Simulation summary

Formula, Symmetry, Case, Functional, Result, expt.
zinc-blende GaAs, "F-43m, No. 216", under 1.5 GPa, GW (G0W0@LDA), calculated band gap 1.2 eV, "GaAs (zincblende, F-43m) at ambient pressure: band gap 1.42 eV (300 K, spectroscopic ellipsometry)"
w-BN, -, "(11-20) plane strained biaxially by +1.6%, remaining dimensions unchanged", PBEsol, mean nearest-neighbour distance 1.569 Å; d_min(B–first shell) 1.569 Å; longest B bond length in the first coordination shell 1.601 Å, -